According to DFT-r2SCAN, CBrN in Pmmn, #59 (-0.8% biaxial strain parallel to (010)) has a calculated minimum direct band gap of 5.564 eV.

According to HISS, Zn4S2SeTe in Pm, #6 ((001) in-plane biaxial strain of -2.4%, no out-of-plane cell relaxation) has a calculated bandgap energy of 2.1 eV.

At the SCAN level, AgPt6Zr in P4/mmm, #123 ((001) in-plane biaxial strain of +2.4%, no out-of-plane cell relaxation) shows a density of states within about 0.2 eV of the Fermi energy of 0.895 states/eV per atom.

At the DFT-r2SCAN level, HfZrMo4O16 in Pm shows a calculated bandgap energy of 3.6 eV.

According to DFT-r2SCAN, Ni15CoFe4 in P4/mmm, #123 (at 6 GPa) has an average volume per atom of 11 A^3/atom.

According to rigid-ion Morse (force field), cubic barium titanate has an average volume per atom of 13 A^3/atom. Experimentally, it has a volume of 13.14 Å³/atom (298 K, diffraction).

According to HSE12, Cu2Ni5Ti in I4/mmm, #139 (-1.6% biaxial strain parallel to (001)) has a density of states within about 0.2 eV of the Fermi energy of 0.235 states/eV per atom, a total energy per atom referenced to zero strain of 3.218 meV/atom and a ⟨σ_∥⟩ (tension positive) of -2.926 GPa.

According to DFT-HSE06, Na2H4InO4Cl in P4/nmm, #129 (remark: doubtful) has a m_h* (harmonic average over directions) of 1.899 m_e.